We ran r²SCAN on Mo2Ni [Fm-3m, no. 225] and found that its volume is 16 Å³/atom.
When Cd2Zn2S3Te [P3m1] is calculated with PBE (remark: without LO-TO splitting), the highest zone-center phonon is 312 cm-1.
We ran vdW-DF-cx on BiMnNa [P4/nmm, no. 129] (+1.5% biaxial strain in the (110) plane, other dimensions held) and found that its largest spin moment on one atom is 4.200 μB. In the lab, unstrained BiMnNa (P4/nmm) shows an ordered moment of 4.5 μB (powder, for Mn, 16 K, neutron diffraction).
When a sheet of GeCl2 is calculated with revPBE (remark: without LO-TO splitting), the highest zone-center phonon is 243 cm-1.
We ran SCAN on Hf2Si2SeS [P4mm, no. 99] (+1.5% uniaxial strain along [001]) and found that its volume is 17 Å³/atom.
We ran PET-OMat-S (machine-learned potential) on BiNaGe2P4 [I-4, no. 82] and found that its formation energy is 0.0 eV/atom.
When AlPdRhFe [Pmmm, no. 47] is calculated with r²SCAN (remark: not the ground state), the density of states within about 0.2 eV of the Fermi level is 0.594 states/eV per atom, the mean Fermi velocity is 3.811 10⁵ m/s, the spin polarisation near the Fermi level is -45.52 % and the largest spin moment on one atom is 3.202 μB.
We ran LDA on TaNb3N4 [P-6m2] (+0.5% biaxial strain in the (10-10) plane) and found that its density of states within about 0.2 eV of the Fermi level is 0.194 states/eV per atom, its energy relative to the unstrained cell is 1.145 meV/atom and its mean in-plane stress, positive in tension is 3.571 GPa.
We ran GFN1-xTB (tight binding) on diamond-cubic Ge [Fd-3m] (at 8 GPa) and found that its computed band gap is 0.0 eV.
When CuGd [Pm-3m, no. 221] is calculated with LDA, the mean Fermi velocity is 4.006 10⁵ m/s and the largest spin moment on one atom is 6.920 μB.
We ran PBE on Zr3HfO8 [C222, no. 21] (+3% biaxial strain in the (100) plane, other dimensions held) and found that its energy relative to the unstrained cell is 28.12 meV/atom and its mean in-plane stress, positive in tension is 9.759 GPa.
We ran GW (G0W0 from PBE) on ZnMgO2 [P-4m2, no. 115] and found that its computed smallest direct gap is 3.866 eV. Experiment gives ZnMgO2 (alloy, P63mc) a band gap of 4.5 eV (film).
We ran MACE-MPA-0 (machine-learned potential) on Hf3ZrC3P [Pmmm] and found that its formation energy is -0.9 eV/atom.
When WPbO4 [I41/amd, no. 141] is calculated with PET-MAD-S 1.6 (machine-learned potential), the lowest optical phonon at the zone centre (negative if imaginary) is 27.87 cm⁻¹.
When In3As2Sb [Imm2, no. 44] is calculated with PBEsol (remark: doubtful), the shear modulus (Hill average) is 23.99 GPa, the Young's modulus (Hill average) is 62.17 GPa, the Poisson's ratio (Hill average) is 0.296, the Vickers hardness (empirical estimate) is 3.623 GPa, the longitudinal speed of sound in a polycrystal is 3.832 km/s and the transverse speed of sound in a polycrystal is 2.064 km/s.
We ran SevenNet-l3i5 (machine-learned potential) on AlAsO4 [P3121, no. 152] and found that its volume is 15 Å³/atom. When it is measured, the volume is 13.63 Å³/atom (293 K, diffraction).
We ran revPBE on WHf3Se2Te6 [P3m1] (on the lattice of WMo3Se2Te6) and found that its density of states within about 0.4 eV of the Fermi level is 0.590 states/eV per atom.
When Na3VAs2 [Ibam] is calculated with PBE, the magnetic moment is 0.0 μB/atom.
When corundum-type Ga2O3 (+2% uniaxial strain along [0001]) is calculated with r²SCAN, the electron effective mass is 0.24 m_e. Experimentally, Ga2O3 (alpha (corundum, rhombohedral), R-3c) has an electron mass of 0.297 m_e (film, in the basal plane, infrared ellipsometry).
When MoTiS4 [P-6m2, no. 187] (-1.5% biaxial strain in the (0001) plane) is calculated with GFN1-xTB (tight binding) (remark: doubtful: it relaxed to a cell whose proportions differ from the given one's by over 8%), the volume is 17 Å³/atom.
We ran PBE on CaSr2O3 [P-3m1, no. 164] (+1.2% biaxial strain in the (0001) plane) (remark: without LO-TO splitting) and found that its highest zone-center phonon is 444 cm-1.
We ran r2SCAN+D3(BJ) on SnReS2Se2 [P3m1] (-3% biaxial strain in the (0001) plane) and found that its density of states within about 0.4 eV of the Fermi level is 0.487 states/eV per atom, its energy relative to the unstrained cell is 27.38 meV/atom and its mean in-plane stress, positive in tension is -6.591 GPa.
When SiSeCl2 [C2/m, no. 12] is calculated with rev-vdW-DF2, the mean distance from the Cl site to its first shell of neighbours is 2.238 Å.
When Y3Ge6N11 [P4bm, no. 100] (+1% biaxial strain in the (001) plane) is calculated with PBEsol, the energy relative to the unstrained cell is 1.469 meV/atom and the mean in-plane stress, positive in tension is 2.006 GPa.
We ran PBEsol on beta-Lu2Si2O7 (+2% biaxial strain in the (010) plane, other dimensions held) and found that its computed band gap is 4.5 eV. Experimentally, unstrained Lu2Si2O7 (C2/m) has an optical gap of 7.15 eV (10 K, exciton peak in synchrotron VUV luminescence excitation).
When Ca2TiSnO6 [Amm2] is calculated with rigid-ion Morse (force field) (remark: doubtful), the lowest optical phonon at the zone centre (negative if imaginary) is 72.55 cm⁻¹.
We ran r²SCAN on NiCr3Li3O8 [R-3m, no. 166] and found that its magnetic moment is 0.6 μB/atom.
We ran PBEsol+U on TiO2 [P3221, no. 154] (-0.8% uniaxial strain along [1-100]) and found that its computed band gap is 3.8 eV. Experimentally, TiO2 (TiO2(B)) has a band gap of 3.0 eV (n-type).
When ReMo3S8 [Pmm2, no. 25] (+1% uniaxial strain along [001]) is calculated with PBE+D3(BJ), the lattice constant a is 3.128 Å, the lattice constant b is 12.03 Å, the lattice constant c is 5.507 Å, the density is 5.854 g/cm³, the mean distance to the nearest neighbour is 2.393 Å and the shortest distance from Mo to its first shell of neighbours is 2.397 Å.
We ran LDA on Sr2ZrRuO6 [I4/m] (remark: doubtful: it includes the strain energy of another functional's geometry) and found that its formation energy is -3.0 eV/atom.
When B2 CoHf is calculated with PBE (remark: not the ground state), the volume is 16 Å³/atom. Measurements on it find a volume of 15.84 Å³/atom (diffraction).
When Y3Au3Sb4 [I-43d] (+1.2% biaxial strain in the (001) plane) is calculated with r²SCAN, the electron effective mass is 0.27 m_e.